Simulation summary

- orthorhombic AgCNS, bismuth-for-silver substitution, 1 in 8: AM05 calculated largest gap near E_F 1.087 eV, calculated HOMO-LUMO energy gap ΔE_HL 1.087 eV [measured: AgCNS (C2/c): band gap 3.4 eV (powder, nanostructure, diffuse reflectance)]